DFT results

At the GGA-PBE level, a two-dimensional crystal of monoclinic PdTaNbSe₆ (space group #8) (1L) shows a work function φ of 5.22 eV.

When undoped BiNbO4 (Pnna) is measured, the band gap is 3.08 eV (powder, diffuse reflectance). According to HSE06, a nitrogen dopant on an oxygen site (NO) (2-fold site) in α-bismuth orthoniobate (1/32 substitution) (remark: doubtful) has a computed maximum bandgap in the neighbourhood of the Fermi energy of 2.183 eV.

According to GGA-PBE, a germanium dopant on an aluminum site (GeAl) in trigonal ordered In₀.₅Ga₀.₂₅Al₀.₂₅P (space group #156) (1/4 substitution) has a substitution energy E_sub of 1.64 eV.

According to GGA-PBEsol, the trigonal Al₃P₂As (11-20) surface (space group #156) (3.9 Å thick film) has a ⟨dNN⟩ of 2.320 angstrom, a film thickness measured between the outermost atomic centers of 2.595 angstrom and a min. internuclear distance of 2.296 angstrom.

At the PET-MAD-S 1.6 (machine-learned potential) level, zinc blende Si₀.₅Ge₀.₅ shows an ω_max(Γ) of the simulation cell of 411.2 cm^-1.

At the GGA-PBE level, the orthorhombic MoMn (100) surface (space group #65) (10.9 Å thick film) shows a ⟨dNN⟩ of 2.545 angstrom, a film thickness measured between the outermost atomic centers of 9.474 angstrom and a min. internuclear distance of 2.458 angstrom.

According to PET-OMAD-S (machine-learned potential), the hexagonal MoRu (11-20) surface (space group #187) (8.3 Å thick film) has a surface energy per unit area of 2.89 J/m^2.

According to GLLB-SC, the orthorhombic ordered AlP₀.₅As₀.₅ (110) surface (space group #31) (10.2 Å thick film) has a computed min. direct gap of 3.162 eV.

According to GGA-PBE, orthorhombic Zr₃RuW₂Si₃ (space group #38) has an E_form of -0.70 eV atom⁻¹.

According to GGA-PBE, the (11-20) surface of CaMg2Bi2 (space group P-3m1) (7.2 Å film) has a conduction band minimum below the vacuum level of 3.84 eV.

According to LDA, neutral antisite tin on the platinum sublattice (SnPt) in trigonal SnPt₂Se₆ (space group #164) (36-atom supercell, elemental reference states) (remark: doubtful: it includes the strain energy of another functional's geometry) has a formation enthalpy of -0.10 eV.

At the GW (G₀W₀@PBE) level, tetragonal Hf₂ZrSnO₈ (space group #121) shows a computed bandgap of 5.06 eV.

According to LDA, a two-dimensional crystal of trigonal zirconium(IV) telluride (ZrTe₂) (space group #164) (1L) (remark: doubtful: it includes the strain energy of another functional's geometry) has an E_form of -0.81 eV atom⁻¹.

According to PET-OMat-S (machine-learned potential), a neutral sulfur vacancy (VS) (site 2 of 3) in trigonal TiSnS₃Se (space group #156) (24-atom supercell, elemental reference states) (remark: doubtful: it includes the strain energy of another functional's geometry) has a formation enthalpy of 2.31 eV.

At the r²SCAN+rVV10 level, CdI2-type platinum(IV) selenide shows an electronic DOS in a window of about ±0.4 eV centered on the Fermi energy of 0.208 states/eV per atom.

At the GGA-PBE level, a (11-20) slab of greenockite (cadmium monosulfide) (6.3 Å thick film) shows a ⟨dNN⟩ of 2.498 angstrom, a film thickness measured between the outermost atomic centers of 4.429 angstrom and a min. internuclear distance of 2.465 angstrom.

According to GGA-PBE, the tetragonal PdAu (100) surface (space group #129) (5.7 Å thick film) has a ⟨dNN⟩ of 2.745 angstrom, a film thickness measured between the outermost atomic centers of 4.346 angstrom and a min. internuclear distance of 2.706 angstrom.

At the GGA-PBEsol level, an arsenic dopant on a silicon site (AsSi) (site 2 of 2) in orthorhombic TaTi₃Si₄ (space group #47) (dopant: As, 12.5%) shows a lattice parameter a of 3.550 angstrom, a cell length b of 4.481 angstrom, a c of 7.435 angstrom, a mean distance between the dopant and its 12 nearest neighbours of 2.792 angstrom and a lattice volume change on a per-atom basis of 2.070 %.

At the GGA-PBE level, cubic ordered Rb₀.₇₅Cs₀.₂₅Cl₀.₇₅I₀.₂₅ (space group #221) shows a computed maximum bandgap in the neighbourhood of the Fermi energy of 4.379 eV and a computed E_gap (HOMO-LUMO) of 4.379 eV.

At the PET-MAD-S 1.6 (machine-learned potential) level, a (11-20) slab of hexagonal molybdenum mononitride (MoN) (space group #194) (4.2 Å thick film) shows a surface energy per unit area of 2.63 J/m^2.

At the vdW-DF level, a (110) film of NiAl (about 8 Å thick, with Ga for the outermost Al) shows a computed bandgap of 0.00 eV.

According to GGA-PBEsol, an antimony dopant on a germanium site (SbGe) in monoclinic GeSi₂O₆ (space group #5) (1/4 substitution) has a substitution energy E_sub of 2.73 eV.

At the GGA-PBE level, the (111) surface of NaTl-type LiZn (space group Fd-3m) (14.2 Å film) shows a computed bandgap of 0.00 eV.

At the PBEsol+D3 level, a two-dimensional crystal of rhombohedral indium(II) selenide (InSe) (space group #160) (3 layers thick) shows a hole conductivity effective mass (directional harmonic mean) of 1.464 mₑ.